r2SCAN, quasi-harmonic to first order run on Ca3YZn4 in No. 38 finished: r²SCAN orientation-averaged coefficient of linear thermal expansion at 300 K = 18.0 10⁻⁶/K, r2SCAN-calculated mean Grüneisen constant at 300 K = 1.26, r2SCAN thermal pressure coefficient at 300 K = 2.05 MPa/K
HSE06 hybrid DFT run on MgSn(BO3)2 in R-3 finished: largest eigenvalue of the κl tensor at 300 K (HSE06 + BTE) = 15.94 W/mK
r2SCAN meta-GGA run on Th2SbN2 in No. 139 finished: E_f = -1.75 eV atom⁻¹
r2SCAN meta-GGA run on Mg2BN2Br in No. 15 finished: lattice contribution to the thermal conductivity along a at 300 K (Boltzmann transport, r2SCAN functional) = 4.76 W/mK, b-axis κl at T = 300 K obtained by solving the BTE with the r²SCAN functional = 4.40 W/mK, r2SCAN BTE lattice thermal conductivity along c at 300 K = 4.08 W/mK, phonon mean-free-path at a normalised accumulated thermal conductivity of 0.5 at 300 K (Peierls–Boltzmann equation, r²SCAN) = 8.4 nm, isotope-pure κph at T = 300 K, averaged over directions (BTE, r2SCAN) = 4.52 W/mK, 4ph scattering rate Γ_4ph normalised by the total rate for heat-carrying modes at 300 K (BTE with r2SCAN force constants) = 18.4 %
r2SCAN meta-GGA run on Ca3Bi4 in No. 43 finished: magnetization M = 0.00 μ_B/atom
the Boltzmann equation for a metal (on r2SCAN's electron-phonon coupling, with PBEsol's spin-orbit correction) run on Rh6Sn3B2Bi2 in No. 189 finished: conduction-electron mean free path at 300 K calculated with r2SCAN plus any correction for spin-orbit interaction = 5.4 nm, resistivity due to phonon scattering at 300 K, calculated with the r2SCAN functional and any correction for spin-orbit interaction = 60.24 μΩ·cm, line resistivity at 8 nm linewidth and 300 K (square cross-section, r2SCAN with any spin-orbit coupling correction) = 76.8 μΩ·cm, Drude transport lifetime τtr at T = 300 K = 12.98 fs, resistivity anisotropy ρ_max/ρ_min (r2SCAN, with any spin-orbit correction) = 2.15, phonon-limited resistivity at 300 K along the most conductive direction (r2SCAN, with any spin-orbit correction) = 49.49 μΩ·cm
r2SCAN's bands fitted to HSE06's (with spin-orbit coupling) run on rhombohedral Bi2Te3, temperature: 300, bands: hse06, carriers: holes, doping: 19 finished: input bandgap (HSE06+SOC) = 0.08 eV
r2SCAN meta-GGA run on MnOs3 in No. 194 finished: E_f = 0.03 eV atom⁻¹
r2SCAN meta-GGA run on LuTaC2 in R-3m finished: magnetization M = 0.00 μ_B/atom
r2SCAN meta-GGA run on Li2Ni3F8 in No. 12 (remark: the magnetic order is undecided) finished: maximum local magnetic moment = 1.71 μ_B, saturation magnetization = 0.49 T, energy advantage of parallel spin alignment over the best alternative arrangement = 0.0 meV per magnetic atom
r2SCAN meta-GGA run on Cd2Sn2Sb3P in No. 5 finished: mean atomic volume = 32.3 Å^3/atom
r2SCAN+rVV10 run on NaErTi2O6 in Pmn21 finished: mean atomic volume = 10.8 Å^3/atom
r2SCAN meta-GGA run on Mg4TeSe2S in No. 121 finished: density = 3.19 g/cc, energy relative to the most stable decomposition products = 27 meV/atom, cohesive energy of the solid = 3.53 eV atom⁻¹
r2SCAN meta-GGA run on CaMgPd in No. 62 finished: line resistivity at 8 nm linewidth and 300 K (square cross-section, r2SCAN with any spin-orbit coupling correction) = 19.9 μΩ·cm, electron Drude lifetime τD at T = 300 K from r2SCAN, with spin–orbit correction if any = 23.9 fs, phonon-limited resistivity at 77 K from the Ziman formula (r2SCAN, including any spin-orbit correction) = 1.66 μΩ·cm, r2SCAN plasma energy including any spin-orbit correction = 4.57 eV, (1/ρ)(dρ/dT) of the phonon-limited resistivity at 300 K in r2SCAN with any SOC correction = 0.360 % per K, resistivity anisotropy ρ_max/ρ_min (r2SCAN, with any spin-orbit correction) = 1.37
r2SCAN meta-GGA run on Na2LiAu4 in No. 166 finished: shear modulus = 17 GPa, Young's modulus (Y) = 46 GPa
r2SCAN meta-GGA run on BaHg2O3 in No. 71 finished: magnetization M = 0.00 μ_B/atom
r2SCAN+rVV10 run on Ag5Hg4P8Cl5 in No. 12 finished: bulk elastic modulus = 63 GPa
r2SCAN meta-GGA run on Ni6GaAs in P4/mmm finished: mean atomic volume = 11.1 Å^3/atom
r2SCAN meta-GGA run on BaGeTeO6 in P-6c2 finished: mean atomic volume = 14.7 Å^3/atom
r2SCAN meta-GGA run on Sc5AsSe5 in No. 12, (20-1) face finished: γ_surf = 0.58 J m-2
GGA-PBEsol run on Fe3Pd5 in No. 65 finished: mean current spin polarization ⟨P⟩ (e-ph scattering only) = 93 %, maximum spin polarization of the phonon-limited current over all directions = 95 %, abs(mean current spin polarization), e–ph scattering only = 93 %, ρph(300 K) along the most conductive axis = 2.70 μΩ·cm
r2SCAN meta-GGA run on orthorhombic Ca2Si in Pnma finished: theoretical Kane energy parameter of the lowest vertical band-to-band transition = 0.00 eV
r2SCAN+rVV10 run on ZnCrO4 in No. 63 finished: magnetization M = 0.00 μ_B/atom
isotropic Eliashberg theory in r2SCAN run on Sc4As3Se in Cmmm finished: superconducting critical temperature Tc from the isotropic Eliashberg equations = 0.0 K
revTPSS run on L11 NiCu finished: E_f = 0.02 eV atom⁻¹
r2SCAN+D4 run on laitakarite (Bi4Se3) finished: mean atomic volume = 30.9 Å^3/atom [lab value: volume 30.08 Å³/atom (diffraction)]
r2SCAN meta-GGA run on NaHo4S5 in No. 71 (remark: 4f moments left out) finished: magnetization M = 0.00 μ_B/atom
r2SCAN meta-GGA run on Ni4Si in No. 87 finished: phonon-limited resistivity at 300 K along the most conductive direction (r2SCAN, with any spin-orbit correction) = 9.86 μΩ·cm
r2SCAN meta-GGA run on CrB-type ZrSi finished: magnetization M = 0.00 μ_B/atom
r2SCAN meta-GGA run on NdCoSi2 in No. 63 finished: phonon-limited resistivity at 300 K along the most conductive direction (r2SCAN, with any spin-orbit correction) = 21.97 μΩ·cm
strained cells' stresses (r2SCAN) run on Ba4In2Te2Se5 in No. 44, temperature: 600, bands: hse06, carriers: electrons, doping: 19 finished: longitudinal modulus used as AMSET input = 38 GPa
r2SCAN meta-GGA run on LaGdO2 in No. 166 finished: density = 8.55 g/cc, energy relative to the most stable decomposition products = 32 meV/atom, cohesive energy of the solid = 6.47 eV atom⁻¹, Fermi-level density of states = 0.29 per eV per atom